Calculated properties

formula, symmetry, system, method, remark, result, experiment
In₂AlGaO₆, Cm, -, WC, -, calculated bandgap energy 1.7 eV, -
FeCoPtNi, Pmmm, -, DFT-PBEsol, -, average DOS within approximately ±0.2 eV of the Fermi level 0.730 states/eV per atom; ⟨v_F⟩ 3.666 10⁵ m/s; near-E_F spin polarization -39.65 %; maximum local spin moment 2.847 μB, -
Cd₅S₂Se₃, C2/m, "[100], [010] shear strain component = +6.75%", rSCAN, doubtful, average DOS within approximately ±0.2 eV of the Fermi level 0.032 states/eV per atom, -
alpha-cristobalite silicon(IV) oxide, -, -, Vashishta (force field), without LO-TO splitting, ω_max(Γ) 593 cm⁻¹, "highest zone-centre phonon 1196 cm⁻¹ (powder, infrared spectroscopy)"